DFT results

## Ag$_{3}$Cu (P4/nmm, #129), (1 0 0) face, 4.3 Å slab
GGA-PBEsol results
E$_{surf}$: 1.31 J/m²

## Al$_{2}$CS (I$\bar{4}$2d, #122), (1 1 0) face, 5.3 Å slab
HSE06 results
ionization potential (IP): 5.61 eV

## GeNiV (Pnma, #62), (0 0 1) face, 14.0 Å slab
HSE06 results
remark: doubtful: it includes the strain energy of another functional's geometry
E$_{surf}$: 2.18 J/m²

## SiTa$_{3}$ (I$\bar{4}$, #82)
OFR2 results
remark: doubtful: it includes the strain energy of another functional's geometry
formation energy: -0.41 eV/atom
expt.: SiTa3 (P42/n): formation enthalpy -37 kcal/mol (298 K)

## Mg2Nb2O7 (C2/m), (110) surface, 15.5 Å film
LDA results
remark: doubtful: it includes the strain energy of another functional's geometry
E$_{surf}$: 1.07 J/m²

## Cu$_{2}$S$_{2}$SeSn (Cmc2$_{1}$, #36), (1 1 0) face, 11.6 Å slab
GGA-PBEsol results
electron affinity χ: 4.77 eV

## Mg$_{2}$O$_{3}$Zn (P4$_{2}$/mmc, #131), indium incorporated on the zinc sublattice (In$_\text{Zn}$), 1 of 4 replaced
GGA-PBEsol results
remark: doubtful
total spin magnetic moment of the cell: 0.148 Bohr magnetons
maximum local spin moment: 0.009 Bohr magnetons

## Hg3STe2 (Cmc21), (100) surface, 20.0 Å film
r²SCAN results
ionization potential (IP): 5.20 eV

## Ge$_{2}$NiZr$_{2}$ (C2/m, #12)
GGA-PBEsol results
volume: 16.5 Å^3/atom

## AgAuHf (I4mm, #107), neutral silver vacancy (V$_\text{Ag}$), simulation box of 27 atoms
GGA-PBEsol results
D(E) averaged from about 0.4 eV below to about 0.4 eV above E$_{F}$: 0.491 states/eV per atom

## Cu$_{2}$Ge$_{2}$U (I4/mmm, #139), (1 0 0) face, 4.0 Å slab
CHGNet 0.3.0 (machine-learned potential) results
E$_{surf}$: 0.97 J/m²

## Cs$_{2}$PbS$_{4}$Zn$_{2}$ (C2/m, #12), (0 1 0) face, 8.1 Å slab
HSE06 results
E$_{surf}$: 0.27 J/m²

## InGa5Al2As8 (R3m), neutral F interstitial, 48-atom cell
r²SCAN results
greatest distance moved by any host atom: 0.413 Å

## HfPt$_{3}$S$_{2}$Se$_{6}$ (Cm, #8), neutral selenium on the sulfur site (Se$_\text{S}$) (next to 1 Hf and 2 Pt), simulation box of 24 atoms
HSE06+D3(BJ) results
computed maximum gap around the Fermi energy: 0.606 eV
computed ε(lowest unoccupied) − ε(highest occupied): 0.606 eV

## CuP2 (P21/c), (001) surface, 6.9 Å film
PBEsol+D3(BJ) results
remark: doubtful
workfunction: 5.24 eV

## TiV5W6 (Immm), (001) surface, 13.0 Å film
r²SCAN results
workfunction: 4.93 eV

## AgCrFO$_{3}$ (C2/m, #12), nitrogen incorporated on the oxygen sublattice (N$_\text{O}$) (1-fold site), N doping level: 8.33%
DD-RSH-CAM results
remark: doubtful
computed maximum gap around the Fermi energy: 2.832 eV
computed ε(lowest unoccupied) − ε(highest occupied): 2.832 eV
total spin magnetic moment of the cell: 1 Bohr magnetons
maximum local spin moment: 1.650 Bohr magnetons

## Cd$_{3}$Se$_{2}$Te$_{2}$Zn (C2, #5)
vdW-DF-cx results
bulk modulus B$_{0}$: 48 GPa

## vacancy-ordered double perovskite Cs2TeBr6 (Fm-3m), (111) surface, 18.8 Å film
OFR2 results
computed energy band gap: 2.30 eV
expt.: bulk Cs2TeBr6 (Fm-3m): optical gap 2.68 eV (powder, UV-visible absorption)

## La$_{3}$NZn (R$\bar{3}$c, #167), fluorine incorporated on the nitrogen sublattice (F$_\text{N}$), 1 of 6 replaced
HSE06 results
D(E) averaged from about 0.4 eV below to about 0.4 eV above E$_{F}$: 0.491 states/eV per atom

## AsLa$_{4}$Te$_{3}$ (R$\bar{3}$m, #166), (10$\bar{1}$0) face, 5.1 Å slab
GGA-PBEsol results
D(E) averaged from about 0.2 eV below to about 0.2 eV above E$_{F}$: 0.646 states/eV per atom

## MoNb$_{2}$TaW$_{4}$ (Pmmm, #47)
r2SCAN+SOC results
D(E) averaged from about 0.4 eV below to about 0.4 eV above E$_{F}$: 0.507 states/eV per atom

## CaPd2Sn (Pmmn)
r²SCAN results
D(E) averaged from about 0.2 eV below to about 0.2 eV above E$_{F}$: 0.398 states/eV per atom

## In7GaP5As3 (P3m1), neutral P vacancy (site 2 of 5), 48-atom cell
LDA results
remark: doubtful
total spin magnetic moment of the cell: 0.000 Bohr magnetons
maximum local spin moment: 0.000 Bohr magnetons